DFT results

crystal, symmetry, system, theory, result, expt.
Ba2Au4ZnGaIn2, "C222, orthorhombic", -, PBEsol, a-axis lattice constant 6.351 Å; cell length b 11.77 Å; lattice parameter c 6.400 Å; crystal density 9.903 g/cc; mean nearest-neighbour distance 2.871 Å, -
Sn2Ge7Si3, P3m1, -, r2SCAN, a-axis lattice constant 4.063 Å; lattice parameter c 20.15 Å; crystal density 4.785 g/cc; mean nearest-neighbour distance 2.455 Å; minimum first-shell coordination distance d_min of Si 2.362 Å; maximum first-shell Si–neighbour separation r_max 2.540 Å, -
GaAl2N3, "Imm2, orthorhombic", at 3 GPa, r2SCAN, a-axis lattice constant 3.107 Å; cell length b 9.320 Å; lattice parameter c 4.389 Å; crystal density 4.331 g/cc; mean nearest-neighbour distance 1.888 Å; minimum first-shell coordination distance d_min of N 1.875 Å, -
strontium aluminate, "Pnma, orthorhombic", -, HSE06, a-axis lattice constant 9.209 Å; cell length b 2.902 Å; lattice parameter c 10.58 Å; crystal density 4.828 g/cc; mean nearest-neighbour distance 1.995 Å, -
NaAgAl2S2Te2, "C2, monoclinic", -, r2SCAN, a-axis lattice constant 8.696 Å; cell length b 10.58 Å; lattice parameter c 6.067 Å; crystal density 3.983 g/cc; mean nearest-neighbour distance 2.467 Å; angle β between the conventional lattice vectors a and c 131.1 °, -
PbSnSe2, "Cm, monoclinic", -, r²SCAN+rVV10, a-axis lattice constant 7.228 Å; cell length b 4.175 Å; lattice parameter c 8.013 Å; crystal density 6.967 g/cc; mean nearest-neighbour distance 2.885 Å; mean bond length at the Se site for 3-fold coordination 2.885 Å, -
K2MgC2O6, "R-3m, rhombohedral", -, HSE06, a-axis lattice constant 5.160 Å; lattice parameter c 17.55 Å; crystal density 2.740 g/cc; mean nearest-neighbour distance 1.626 Å, "a = 5.154, c = 17.288 Å (single crystal, synchrotron single-crystal XRD), density 2.671 g/cm³ (single crystal)"
Ca3La2, "R-3m, rhombohedral", at 6 GPa, r2SCAN, a-axis lattice constant 3.585 Å; lattice parameter c 44.43 Å; crystal density 4.010 g/cc; mean nearest-neighbour distance 3.530 Å; minimum first-shell coordination distance d_min of Ca 3.585 Å; maximum first-shell Ca–neighbour separation r_max 3.659 Å, -
RbInSe, "Cmcm, orthorhombic", -1% uniaxial strain along [010], r2SCAN, a-axis lattice constant 4.119 Å; cell length b 18.18 Å; lattice parameter c 5.388 Å; crystal density 4.598 g/cc; mean nearest-neighbour distance 2.998 Å; minimum first-shell coordination distance d_min of Rb 3.472 Å, -
Be, P63/mmc, -, r2SCAN, a-axis lattice constant 2.266 Å; lattice parameter c 3.558 Å; crystal density 1.892 g/cc; mean nearest-neighbour distance 2.208 Å; minimum first-shell coordination distance d_min of Be 2.208 Å; maximum first-shell Be–neighbour separation r_max 2.266 Å, "a = 2.29 Å (hexagonal), density 1.82 g/cm³ (hexagonal, 293 K)"
FePdNi, "I4mm, tetragonal", -, PBEsol, a-axis lattice constant 2.626 Å; lattice parameter c 10.64 Å; crystal density 10.00 g/cc; mean nearest-neighbour distance 2.507 Å, -
WSb2, "I4/mcm, tetragonal", -, r2SCAN, a-axis lattice constant 6.612 Å; lattice parameter c 5.752 Å; crystal density 11.29 g/cc; mean nearest-neighbour distance 2.881 Å; mean bond length at the W site for 10-fold coordination 2.882 Å, -
CsTlZrF6, P312, -, r2SCAN, a-axis lattice constant 6.648 Å; crystal density 4.211 g/cc; mean nearest-neighbour distance 2.216 Å, -
Ag4TiTe4, "I-42m, tetragonal", -, r2SCAN, a-axis lattice constant 6.458 Å; lattice parameter c 12.71 Å; crystal density 6.200 g/cc; mean nearest-neighbour distance 2.719 Å; minimum first-shell coordination distance d_min of Te 2.693 Å; maximum first-shell Te–neighbour separation r_max 2.867 Å, -
Sr2Ca2Ru4SiGe3, I4mm, +0.8% biaxial strain in the (001) plane, r2SCAN, a-axis lattice constant 6.178 Å; lattice parameter c 13.77 Å; crystal density 5.720 g/cc; mean nearest-neighbour distance 2.643 Å; minimum first-shell coordination distance d_min of Ca 2.981 Å; maximum first-shell Ca–neighbour separation r_max 3.635 Å, -
CsNO3, Pmmn, -1% biaxial strain in the (100) plane, r2SCAN, a-axis lattice constant 5.631 Å; cell length b 6.110 Å; lattice parameter c 5.035 Å; crystal density 3.737 g/cc; mean nearest-neighbour distance 1.629 Å; minimum first-shell coordination distance d_min of N 1.254 Å, "unstrained CsNO3 (hexagonal, P31): density 3.687 g/cm³"
HfSnS4, "I-4, tetragonal", -, r2SCAN, a-axis lattice constant 5.835 Å; lattice parameter c 10.38 Å; crystal density 4.000 g/cc; mean nearest-neighbour distance 2.399 Å, -
ZrInSeS, "R3m, rhombohedral", -, r2SCAN, a-axis lattice constant 3.656 Å; lattice parameter c 25.64 Å; crystal density 5.323 g/cc; mean nearest-neighbour distance 2.796 Å, -
HfZr3V4Ge4, "I4mm, tetragonal", -, r2SCAN, a-axis lattice constant 5.242 Å; lattice parameter c 14.62 Å; crystal density 7.827 g/cc; mean nearest-neighbour distance 2.641 Å, -
WSTe, R3m, -, r²SCAN+D3(BJ), a-axis lattice constant 3.345 Å; lattice parameter c 40.06 Å; crystal density 8.815 g/cc; mean nearest-neighbour distance 2.521 Å; minimum first-shell coordination distance d_min of Te 2.704 Å; maximum first-shell Te–neighbour separation r_max 2.706 Å, -
Pt2CuAl, "P4/mmm, tetragonal", -, r2SCAN, a-axis lattice constant 3.972 Å; lattice parameter c 3.489 Å; crystal density 14.50 g/cc; mean nearest-neighbour distance 2.643 Å, -
YSc2Ga2N5, "R-3m, rhombohedral", -, r2SCAN, a-axis lattice constant 3.193 Å; lattice parameter c 38.02 Å; crystal density 5.760 g/cc; mean nearest-neighbour distance 2.216 Å, -
Mg5ZnS2Te4, "P3m1, trigonal", -, HSE06, a-axis lattice constant 4.335 Å; lattice parameter c 21.43 Å; crystal density 3.627 g/cc; mean nearest-neighbour distance 2.589 Å; minimum first-shell coordination distance d_min of S 2.348 Å; maximum first-shell S–neighbour separation r_max 2.582 Å, -
SnSi4C5, "Imm2, orthorhombic", -, r2SCAN, a-axis lattice constant 3.166 Å; cell length b 15.91 Å; lattice parameter c 4.490 Å; crystal density 4.275 g/cc; mean nearest-neighbour distance 1.904 Å, -